DFT-r2SCAN run on CaLaAg2Pb2 in P-3m1 finished: density ρ = 8.407 g/cc, ⟨dNN⟩ = 3.002 Å, a-axis length = 4.883 Å, unit-cell edge length c = 7.739 Å, average distance from the Ag site to its 3 nearest neighbors = 2.841 Å
TM run on Ca2 Ge1 Si1 Sr2 in P-4m2, No. 115, at p = 1.5 GPa finished: mean atomic volume = 32 Å3/atom
DFT-PBEsol run on Nb2MoRu4Ag in P4/mmm, -3% biaxial strain in the (001) plane finished: density of states within about 0.2 eV of the Fermi energy = 0.909 states/eV per atom, mean biaxial stress (tension positive) = -1.105 GPa
DFT-HSE06 run on CuMnO2 (copper manganese oxide) in P-1, No. 2, +2% [100] uniaxial strain finished: largest atomic spin magnetic moment = 3.782 μB, total energy per atom referenced to zero strain = 3.281 meV/atom, uniaxial stress (tension positive) = 4.864 GPa; vs experiment: unstrained CuMnO2 (triclinic, magnetically ordered, P-1): ordered moment = 3.05 μB (powder, for Mn, earlier neutron diffraction)
DFT-PBEsol run on B2 C2 La3 N2 in C2/m, No. 12, +1% biaxial strain parallel to (100), zero out-of-plane strain finished: density of states within about 0.2 eV of the Fermi energy = 0.227 states/eV per atom, total energy per atom referenced to zero strain = 1.937 meV/atom, mean biaxial stress (tension positive) = 2.131 GPa
DFT-PBEsol run on CoPtRu6Si8 (cobalt platinum ruthenium silicide) in Pm, No. 6 finished: mean atomic volume = 13 Å3/atom
PBEsol+DMFT run on Y3NiZn2Al3 intermetallic in P-62m, No. 189, -2% [0001] uniaxial strain finished: max. long-lived d moment (PM state) = 0.034 μB, largest unscreened (instantaneous) d-shell local moment = 0.992 μB, QP mass enhancement = 1.018
PET-OMAD-S (machine-learned potential) run on Cd2 Hg2 S2 Se1 Te1 in Cm, No. 8, Cm ordering finished: formation energy per atom = -0.3 eV per atom
PET-OMat-S (machine-learned potential) run on TiMoCo3Pt3 intermetallic in P-4m2, No. 115 finished: frequency of the lowest Γ-point optical mode (negative values denote imaginary frequencies) = 86.28 cm-1
HSE06+D3(BJ) run on C2H6N10O2 in P-1, No. 2, at p = 2 GPa finished: mean atomic volume = 8 Å3/atom; vs experiment: C2H6N10O2 (P-1) at ambient pressure: volume = 8.73 Å³/atom (153 K, diffraction)
SCAN+rVV10 run on Br1 Cl1 H4 Hg2 N2 in Pmm2, No. 25 (remark: doubtful: it includes the strain energy of another functional's geometry) finished: formation energy per atom = -0.4 eV per atom
DFT-HSE06 run on PdCoIn4 intermetallic in P4/mmm, No. 123 finished: bulk modulus = 91 GPa
evGW0@r2SCAN run on titanium nitride bromide (TiNBr) in R-3m, No. 166, (0001) plane strained biaxially by +1.5% finished: calculated direct band gap = 2.644 eV
DFT-HSE06 run on K2CaPbCl6 in Fm-3m finished: mean atomic volume = 34 Å3/atom
PET-OMat-S (machine-learned potential) run on Nb6Mo5Pt in Immm finished: Hill-averaged shear modulus GH = 78.73 GPa, isotropic Young's modulus in the Voigt–Reuss–Hill (VRH) scheme = 210.3 GPa, Hill-averaged Poisson ratio = 0.336, polycrystalline P-wave velocity = 5.620 km/s, polycrystalline transverse sound velocity = 2.795 km/s, Debye temperature derived from elastic moduli = 363.7 K
SevenNet-0 (machine-learned potential) run on WIr2Co in Ama2 (remark: without LO-TO splitting) finished: highest phonon wavenumber at q = 0 (without LO–TO splitting) = 198 cm-1